First-principles data

In4AlP4Sb [Imm2], under uniaxial strain of +0.75% in the [010] direction by HSE06 → lattice constant a 4.197 Å, unit-cell edge length b 4.229 Å, lattice parameter c 29.58 Å, D_calc 4.629 g/cm³, mean NN distance 2.544 Å, min. P–1NN distance 2.430 Å
BaAgP [P63/mmc] by r2SCAN → lattice constant a 4.502 Å, lattice parameter c 8.947 Å, D_calc 5.841 g/cm³, mean NN distance 2.876 Å [observed: a = 4.496 Å (X-ray diffraction)]
La2Rh3Ge [R-3m], -3% (0001) biaxial strain by r2SCAN → lattice constant a 5.557 Å, lattice parameter c 12.32 Å, D_calc 9.962 g/cm³, mean NN distance 2.736 Å, min. La–1NN distance 2.995 Å, longest La–neighbour distance in the first coordination sphere 3.346 Å
Ga3VO7 [R3m], +2% biaxial strain in the (11-20) plane by r2SCAN → lattice constant a 8.154 Å, lattice parameter c 7.079 Å, D_calc 4.643 g/cm³, mean NN distance 1.806 Å, min. Ga–1NN distance 1.865 Å, longest Ga–neighbour distance in the first coordination sphere 2.059 Å